hexagonal BP (P6₃/mmc) / hybrid DFT (HSE06) / theoretical smallest direct gap: 0.563 eV [experimental value: BP (F-43m): smallest direct gap 4.25 eV (film, photo- and electroreflectance)]
Bi2O3 (R-3c), (0001) surface, 6.9 Å film / HSE06@PBE / theoretical smallest direct gap: 3.238 eV [experimental value: bulk Bi2O3 (β, tetragonal, P-421c): band gap 2.58 eV]
zincblende Si₀.₅Ge₀.₅ (110) (F4̄3m), 4.0 Å film, hydrogen-capped / PBE0@PBE / theoretical smallest direct gap: 3.610 eV
monoclinic CaCd₂C₃N₆ (010) (C2/m), 5.3 Å film / PBE0@PBE / theoretical smallest direct gap: 4.447 eV
Mo2S2SeTe (Pm) / HSE06@PBE / theoretical smallest direct gap: 1.537 eV
monoclinic Pb₂Be₂MgS₅ (100) (C2/m), 19.3 Å film / HSE06@PBE / theoretical smallest direct gap: 1.825 eV
trigonal Al₃PAs₂ (P3m1) / hybrid DFT (HSE06) / theoretical smallest direct gap: 2.851 eV
zincblende CdO (110), 7.3 Å film / DFT-PBE / theoretical smallest direct gap: 0.681 eV [experimental value: bulk CdO (cubic, Fm-3m): smallest direct gap 2.27 eV]
rhombohedral Cs₂O (R3̄m) / DFT (r2SCAN) / theoretical smallest direct gap: 1.267 eV [experimental value: smallest direct gap 2.2 eV (powder, 4.2 K, optical absorption)]
trigonal ordered AlAs₀.₅P₀.₅ (P3m1) / HSE06@PBE / theoretical smallest direct gap: 2.596 eV
Mg2SnBr6 (C2/m) / PBE0@PBE / theoretical smallest direct gap: 4.335 eV
chalcopyrite AgGaS2 (I-42d), (110) surface, 4.1 Å film / HSE06@PBE / theoretical smallest direct gap: 3.719 eV [experimental value: bulk AgGaS2 (I-42d): band gap 2.7 eV]